Calculated properties

With DFT-PBEsol, we obtain for Na<sub>2</sub>CuCl<sub>3</sub> in I4/mmm, #139 a volume of 19.6 Å3/atom.
Calculations on HfZr2VTe8 in P2/m with r2SCAN+D3(BJ) yield a volume of 29.4 Å3/atom.
With DFT-PBEsol, we obtain for Cu2ZnGeS3Te in P1 (P1 order with 42% unlike pairs) a volume of 20.1 Å3/atom.
With MACE-MPA-0+D3(BJ) (machine-learned potential), we obtain for C<sub>2</sub>I<sub>4</sub> in P2<sub>1</sub>/c, #14 (pressurized to 2 GPa) (remark: doubtful: it relaxed to a cell whose proportions differ from the given one's by over 8%) a volume of 27.3 Å3/atom.
With MACE-MPA-0 (machine-learned potential), we obtain for Sb<sub>2</sub>RuFeO<sub>6</sub> in P4/mmm, #123 a volume of 12.3 Å3/atom.
Calculations on hexagonal close-packed vanadium with DFT-r2SCAN yield a volume of 13.7 Å3/atom. Experimentally, V (Im-3m) has a volume of 13.78 Å³/atom (diffraction).
Calculations on Ag<sub>4</sub>Au<sub>4</sub>Al in Cm, #8 (biaxially strained by -2% in the (001) plane) with EAM (force field) yield a volume of 16.6 Å3/atom.
With DFT-r2SCAN, we obtain for Bi<sub>4</sub>SSe<sub>5</sub> in C2/m, #12 a volume of 30.7 Å3/atom.
With PET-OMat-S (machine-learned potential), we obtain for Nb<sub>3</sub>MnFe<sub>2</sub> in P4/mmm, #123 a volume of 14.5 Å3/atom.
With PET-MAD-S 1.6+D3(BJ) (machine-learned potential), we obtain for potassium hexafluoroaluminate (K<sub>3</sub>AlF<sub>6</sub>) in Fm-3m, #225 (Fm-3m starting geometry) a volume of 15.3 Å3/atom.
With MACE-MPA-0 (machine-learned potential), we obtain for PtPd<sub>5</sub> in P-62m, #189 a volume of 15.6 Å3/atom.
With HSE06+D3(BJ), we obtain for C<sub>14</sub>H<sub>4</sub>Te<sub>12</sub> in P-1, #2 a volume of 19.3 Å3/atom.
Calculations on CoNi<sub>5</sub> in P-62m, #189 (biaxially strained by -1% in the (0001) plane) with EAM (force field) yield a volume of 10.9 Å3/atom.
With rVV10, we obtain for C11H17NO3 in P1 (remark: doubtful: the cell isn't fully relaxed) a volume of 8.3 Å3/atom. As measured, C11H17NO3 (P1) has a volume of 8.79 Å³/atom (150 K, diffraction).
Calculations on D023 Pd<sub>3</sub>In (biaxially strained by -1.5% in the (110) plane) with DFT-PBEsol yield a volume of 15.5 Å3/atom.
With PET-OMat-S (machine-learned potential), we obtain for HgMgSeTe in P-4m2 a volume of 32.1 Å3/atom.
With DFT-HSE06, we obtain for NaTaF6 in P42/mcm a volume of 14.4 Å3/atom.
Calculations on CdCuZn<sub>2</sub>O<sub>4</sub> in P2/m, #10 with DFT-PBEsol yield a volume of 10.6 Å3/atom.
With PET-OMAD-S (machine-learned potential), we obtain for Ba<sub>2</sub>Au<sub>2</sub>Zn in C2/m, #12 (biaxially strained by +0.8% in the (001) plane) a volume of 29.4 Å3/atom.
With rVV10, we obtain for C<sub>6</sub>H<sub>6</sub>AlIO<sub>2</sub> in P-1, #2 (pressurized to 1 GPa) a volume of 11.5 Å3/atom.
With DFT-HSE06, we obtain for lithium hexahydridoplatinate(IV) (Li<sub>2</sub>PtH<sub>6</sub>) in Fm-3m, #225 a volume of 8.2 Å3/atom.
With DFT-PBEsol, we obtain for Sr<sub>2</sub>VNbO<sub>6</sub> in C2/m, #12 (spin polarisation off) a volume of 12.0 Å3/atom.
With DFT-PBEsol, we obtain for beta-magnesium molybdate ([100] axis strained uniaxially by +3%) a volume of 13.5 Å3/atom. As measured, unstrained MgMoO4 (C2/m) has a volume of 13.23 Å³/atom (293 K, diffraction).
With rev-vdW-DF2, we obtain for AlSCl in R3m, #160 ([11-20] axis strained uniaxially by +1.6%) a volume of 23.3 Å3/atom.
With CHGNet 0.3.0 (machine-learned potential), we obtain for Ca2PtAu in Amm2 (+1.2% uniaxial strain along [100]) a volume of 24.6 Å3/atom.
With PET-MAD-S 1.6 (machine-learned potential), we obtain for Cu<sub>5</sub>Sn in R32, #155 a volume of 13.2 Å3/atom.
Calculations on CuCPS in R3m, #160 with DFT-HSE06 yield a volume of 20.5 Å3/atom.
Calculations on KGeVCl<sub>6</sub> in C2, #5 (all spins aligned parallel) with DFT-PBEsol yield a volume of 27.5 Å3/atom.
Calculations on CuGaSTe in Cc, #9 with DFT-HSE06 yield a volume of 23.0 Å3/atom.
Calculations on IrSi in P63/mmc with PET-MAD-S 1.6 (machine-learned potential) yield a volume of 15.0 Å3/atom. In the lab, IrSi (Pnma) shows a volume of 13.99 Å³/atom (diffraction).
Calculations on Be2Cd3SSe4 in I-4m2 (-3% biaxial strain in the (001) plane) with DFT-r2SCAN yield a volume of 22.4 Å3/atom.
With r2SCAN+rVV10, we obtain for Ni<sub>5</sub>In<sub>2</sub> in Cccm, #66 (biaxially strained by -3% in the (001) plane) a volume of 12.8 Å3/atom.